Calculated properties

Cu4IBr3 (space group Amm2) was studied in r²SCAN+rVV10, where its atomic volume equals 23.7 Å^3/atom.

Within r²SCAN, K2LiAs (space group Cmcm) is found to have a mass density of 2.19 g/cm³, a formation energy ΔEcp relative to the most competing phases of -2 meV atom⁻¹ and a crystal binding energy relative to isolated atoms of 2.13 eV/atom.

Within r²SCAN, the iron cobalt silicide Fe2CoSi2 (space group C2/m) is found to have a magnetic moment per atom of 0.60 μB per atom.

NaHSe (space group Cc) was studied in r²SCAN, where its elastic shear modulus equals 2.5 GPa.

the yttrium cobalt oxide YCoO3 (space group Pnma) was studied in PBE, where its atomic volume equals 10.5 Å^3/atom.

ClF5 (space group Cmc21) was studied in r²SCAN, where its calculated lowest direct bandgap equals 4.14 eV.

the lithium manganese fluoride LiMn2F6 (space group C2) was studied in r²SCAN, where its magnetic moment per atom equals 0.00 μB per atom.

double perovskite Ba2MnWO6 was studied in r²SCAN, where its magnetic moment per atom equals 0.00 μB per atom.

Experiment gives CdV2O4 (Fd-3m) a density of 5500 kg/m³. the cadmium vanadium oxide CdV2O4 (space group I41/a) was studied in r²SCAN+U, where its mass density equals 5.59 g/cm³ and its formation energy ΔEcp relative to the most competing phases equals -22 meV atom⁻¹.

CuNiRh2Te2 (space group P-4m2) was studied in r²SCAN, where its formation enthalpy equals -0.01 eV/atom.

the gadolinium palladium oxide Gd4PdO7 (space group C2/m) was studied in r²SCAN, where its atomic volume equals 13.8 Å^3/atom.

the titanium phosphide Ti3P (space group Cmcm) was studied in r²SCAN, where its magnetic moment per atom equals 0.00 μB per atom.

the sodium thallium antimonide NaTl2Sb (space group P4/mmm) was studied in r²SCAN, where its formation enthalpy equals -0.16 eV/atom.

the cesium cobalt oxide Cs2CoO3 (space group C2/m) was studied in r²SCAN+U, where its formation energy ΔEcp relative to the most competing phases equals 21 meV atom⁻¹.

Na4FeOF4 (space group P21/m) was studied in r²SCAN+U, where its site magnetic moment (max.) equals 3.32 Bohr magnetons, its magnetic polarization J equals 0.00 T and its energy change from FM to the most stable non-FM ordering equals -32 meV per magnetic atom.

Experiment gives Mg0.75Cd0.25Te (alloy, F-43m) a band gap of 2.8 eV (film). Within HSE06, ordered Mg0.75Cd0.25Te (space group P-4m2) is found to have a calculated bandgap of 2.77 eV.

intermetallic Os2TaIn (space group Fm-3m) was studied in r²SCAN, where its K0 equals 269 GPa.

In the lab, SrHgO2 (P3221) shows a volume of 20.14 Å³/atom (diffraction). Within r²SCAN, SrHgO2 (space group R-3m) is found to have an atomic volume of 20.2 Å^3/atom.

Within r²SCAN+rVV10, the rubidium vanadium fluoride RbVF3 (space group Pm-3m) is found to have a mass density of 4.47 g/cm³, a formation energy ΔEcp relative to the most competing phases of -28 meV atom⁻¹ and a crystal binding energy relative to isolated atoms of 4.82 eV/atom.

Within r²SCAN+rVV10, MoO2F (space group Cmcm) is found to have a magnetic moment per atom of 0.00 μB per atom.

Within r²SCAN+rVV10, the lutetium aluminum selenide LuAlSe3 (space group Cmc21) is found to have an atomic volume of 26.4 Å^3/atom.

Within r²SCAN, the beryllium vanadium nitride BeV2N4 (space group I-42d) is found to have a formation enthalpy of -0.83 eV/atom.

Within r²SCAN, K2Zr(BO3)2 (space group R-3m) is found to have a magnetic moment per atom of 0.00 μB per atom.

Within r²SCAN+U, Rb3CoF6 (space group Fm-3m) (no spin) is found to have an atomic volume of 17.5 Å^3/atom.